Computed values

formula  space group  expt.  theory  theoretical E_gap [eV]
luzonite-type InGa3P4  P-43m, cubic  -  r2SCANh  2.1
Cs12(HF)(SH)6(SeH)4Te  Pm  -  HSE06 hybrid DFT  3.4
MgTa6O16  Pmm2  -  r2SCAN meta-GGA  2.9
monoclinic K2ZnZrSe3S  Cm, monoclinic  -  r2SCAN+rVV10  0.8
1T-ZrS2  P-3m1  band gap = 1.68 eV (C6, indirect)  DD-r2SCANH with spin-orbit coupling  1.9
rhombohedral Cd2RuCl6  R-3, rhombohedral  -  G0W0 with spin-orbit coupling  3.1
trigonal HfO2  P-3m1, trigonal  HfO2 (monoclinic, P21/c): band gap = 6.0 eV (approximate)  HSE06 hybrid DFT  6.1
monoclinic Li5CuO4  C2/m, monoclinic  -  DD-r2SCANH with spin-orbit coupling  3.6
tetragonal CdBe3Se4  I-42m, tetragonal  -  HSE06 hybrid DFT  3.5
InAs  P42/mnm  InAs (sphalerite, F-43m): band gap = 0.36 eV (at Γ)  HSE06 hybrid DFT  0.6
half-Heusler ScNiSb  F-43m  band gap = 0.38 eV (Arrhenius fit of resistivity)  HSE06 hybrid DFT  0.4
orthorhombic InNHCl  Pmn2_1, orthorhombic  -  HSE06+D3  3.1
trigonal In4S3Cl3  P-31m, trigonal  -  r2SCAN+rVV10  2.0
cubic Cs16Ag7Bi8InBr48  Fm-3m, cubic  -  HSEsol  1.2
monoclinic Pb3HfO8  P2/c, monoclinic  -  HSE06 hybrid DFT  1.8
cubic PaVSiO7  P2_13, cubic  -  HSE06 hybrid DFT  4.6